First-principles data

Calculations on Ge₂S₃Te (P3m1) with v2-sregTM yield a density of states within about 0.2 eV of the Fermi level of 0.364 states/eV per atom.
With LDA, we obtain for Si₃Sb₄ (C2/m) (at 7.5 GPa) a density of states within about 0.2 eV of the Fermi level of 0.460 states/eV per atom.
Calculations on the titanium platinum telluride TiPtTe₄ (P2/m) (at 2 GPa) with r2SCAN+D3(BJ) yield a density of states within about 0.2 eV of the Fermi level of 0.523 states/eV per atom.
With SCAN+rVV10, we obtain for TiZrS₂Se₂ (P3̄m1) a density of states within about 0.2 eV of the Fermi level of 0.203 states/eV per atom.
With r²SCAN, we obtain for Co₅Ni₄ intermetallic (I4/mmm) (shear strain of +2.25% between the [001] and [110] directions) a density of states within about 0.2 eV of the Fermi level of 0.915 states/eV per atom, a spin polarisation near the Fermi level of -71.05 % and a largest spin moment on one atom of 1.886 μB.
With TASK, we obtain for Zn₇Cu intermetallic (Fmmm) (remark: doubtful: the k-mesh, or the interpolation on it, may be too coarse) a density of states within about 0.2 eV of the Fermi level of 0.269 states/eV per atom.
With PBEsol+SOC, we obtain for AlB2-type chromium diboride (+1.5% (0001) biaxial strain) a density of states within about 0.2 eV of the Fermi level of 0.847 states/eV per atom, a largest spin moment on one atom of 0.342 μB and a largest orbital moment on one atom, in size of 0.015 μB. Measurements on CrB2 (P6/mmm) find an ordered moment of 0.5 μB (for Cr, in a cycloidal order, by neutron scattering, on a very thin sample).
With optB88-vdW, we obtain for SnHfMoSe6 (P3m1) a density of states within about 0.2 eV of the Fermi level of 0.257 states/eV per atom.